Calculated properties

r2SCAN gives Ba3MgGe2O8 (P-3) a gap slope with pressure of 57.6 meV/GPa, a calculated gap slope with log volume of -5.27 eV, a calculated least direct gap slope with log volume of -5.14 eV and a hydrostatic bulk modulus of 91.5 GPa.
r2SCAN predicts that Sc4Rh3Pd (R-3m) has a resistivity times mean free path along worst axis of 11.4 ×10⁻¹⁶ Ω m².
r2SCAN predicts that AgZn6Ga2 (Immm) has a nearest neighbours (Zn–Ga) of 2.56 Å and a nearest neighbours (Ag–Zn) of 2.63 Å.
r2SCAN predicts that LaMgSn2 (P4/mmm) has a states at the Fermi level per eV per atom of its element (La 5d) of 0.66, a states at the Fermi level per eV per atom of its element (La 4f) of 0.17, a states at the Fermi level per eV per atom of its element (Sn 5s) of 0.065 and a states at the Fermi level per eV per atom of its element (Sn 5p) of 0.50.
r2SCAN+rVV10 predicts that RbLiHfSe3 (P2_1/m) has a volume of 26.5 Å³/atom.
r2SCAN gives Mg8Pt2Cu (C2/m) a mean Bader charge (Mg) of 1.45 e, a mean Bader charge (Pt) of -4.14 e and a mean Bader charge (Cu) of -3.35 e.
r2SCAN gives Pr4O4S3 (Amm2) a mean electron effective mass of 0.48 m_e.
When YbMg2Bi2 (P-3m1) is measured, the band gap is 0.3 eV (powder, thermal gap from Arrhenius fit of intrinsic resistivity). HSE06 predicts that YbMg2Bi2 (P-3m1) has a calculated band gap of 0.81 eV.